Mg5CdS2Se4 in P1
functional: HISS+SOC
volume per atom: 25 Å^3/atom

Mg3CdTeS3 in R3m, +1% uniaxial strain along [11-20]
functional: PET-OMat-S (machine-learned potential)
volume per atom: 26 Å^3/atom

Ni7Ag in Fm-3m
functional: HSE
remark: doubtful
volume per atom: 12 Å^3/atom

hcp elemental iron, +0.75% equibiaxial strain in (11-20)
functional: EAM (force field)
volume per atom: 12 Å^3/atom
observed: unstrained Fe (Im-3m): volume = 11.78 Å³/atom (298 K, diffraction)

Rb3ClBr2 in P-3m1
functional: WC
volume per atom: 39 Å^3/atom

Sc3In2Al in P4/mmm
functional: HSE
volume per atom: 21 Å^3/atom

Ga2AsBi in I-42d
functional: GGA-PBEsol
volume per atom: 27 Å^3/atom

Ag2SnPbBr6 in Cm, +1% equibiaxial strain in (001)
functional: LDA
volume per atom: 34 Å^3/atom

InAl6Sb3As4 in C2/m
functional: PET-MAD-S 1.6 (machine-learned potential)
volume per atom: 21 Å^3/atom

Cu2ZrBi2 in P-3m1
functional: LDA
volume per atom: 22 Å^3/atom

Mg8Cu2AlZn in P422, [001] axis strained uniaxially by -0.5%
functional: GGA-PBEsol
volume per atom: 19 Å^3/atom

IrPtGeSi in Pmn2_1
functional: optB86b-vdW
volume per atom: 15 Å^3/atom